{"compound": "Ca2Ga2O5", "space_group": "Ima2", "system": "Se substituting for O (6-fold site), 1 in 20", "method": "LMBJ", "calculated widest gap near the Fermi level [eV]": 4.160, "calculated gap between filled and empty levels [eV]": 4.160}
{"compound": "BeGeSb₂", "space_group": "I4̄2d", "system": "silicon-for-germanium substitution, 1 in 10", "method": "HSE06 hybrid DFT", "calculated widest gap near the Fermi level [eV]": 0.538, "calculated gap between filled and empty levels [eV]": 0.538}
{"compound": "calcium metavanadate", "space_group": "C2/m", "system": "rhenium-for-vanadium substitution, 25% Re", "method": "DFT-LDA", "remark": "doubtful: the moment doesn't fit the electron count, so bands are partly filled on this k-mesh", "calculated widest gap near the Fermi level [eV]": 2.366, "calculated gap between filled and empty levels [eV]": 0.000}
{"compound": "Te4O9", "space_group": "R-3", "system": "Se substituting for O (site 2 of 3), 1 in 18", "method": "DD-r²SCANH", "calculated widest gap near the Fermi level [eV]": 3.270, "calculated gap between filled and empty levels [eV]": 3.270}
{"compound": "LuO₂", "space_group": "C2/m", "method": "HSE06 hybrid DFT", "calculated widest gap near the Fermi level [eV]": 5.903, "calculated gap between filled and empty levels [eV]": 5.903}
{"compound": "SnPt₂SSe₅", "space_group": "P3m1", "system": "neutral selenium on the platinum site (next to 6 Se), 36-atom cell", "method": "r²SCAN+D3(BJ)", "calculated widest gap near the Fermi level [eV]": 0.257, "calculated gap between filled and empty levels [eV]": 0.257}
{"compound": "stannite Cu2CdGeSe4", "space_group": "I-42m", "system": "Bi substituting for Cd, 1 in 5", "lab value": "Cu2CdGeSe4 (I-42m): optical gap = 1.2 eV (taken as a direct gap, at 300 K, from a Tauc plot of absorption, on a single crystal)", "method": "HSE06 hybrid DFT", "calculated widest gap near the Fermi level [eV]": 0.809, "calculated gap between filled and empty levels [eV]": 0.169, "net spin moment of the cell [μB]": 0.999, "largest spin moment on one atom [μB]": 0.246}
{"compound": "PbN₂S₂", "space_group": "P2₁2₁2₁", "method": "B1WC", "calculated widest gap near the Fermi level [eV]": 1.911, "calculated gap between filled and empty levels [eV]": 1.911}